r2SCAN gives ScRu2Si2 in I4/mmm, tetragonal a bulk modulus of 175 GPa.
Measurements on Be2SiO4 (R-3) find a bulk modulus of 201 GPa (high-pressure X-ray diffraction). PBE gives beryllium silicate in I-42d, tetragonal a bulk modulus of 189 GPa.
r2SCAN gives CaAu2ZnSi in P4/nmm, tetragonal a bulk modulus of 91 GPa.
r2SCAN gives HfCo in Pnma, orthorhombic a bulk modulus of 170 GPa.
r²SCAN+rVV10 gives AuSbTe in P3m1, trigonal a bulk modulus of 73 GPa.
r2SCAN predicts that LiZn4As3 in R-3m, rhombohedral has a bulk modulus of 51 GPa.
r²SCAN+rVV10 gives In2TeS in Pmn2_1, orthorhombic a bulk modulus of 28 GPa.
PBE gives B2 SmZn a bulk modulus of 56 GPa.
r2SCAN gives Ta2CN in P6_3/mmc, hexagonal a bulk modulus of 329 GPa.
r2SCAN gives Pt3B in P6_3/mcm, hexagonal a bulk modulus of 234 GPa.
r2SCAN gives Na3Ru2P2 in I4/mmm a bulk modulus of 33 GPa.
r²SCAN+rVV10 gives RbMn2AlO6 in P-31m a bulk modulus of 75 GPa.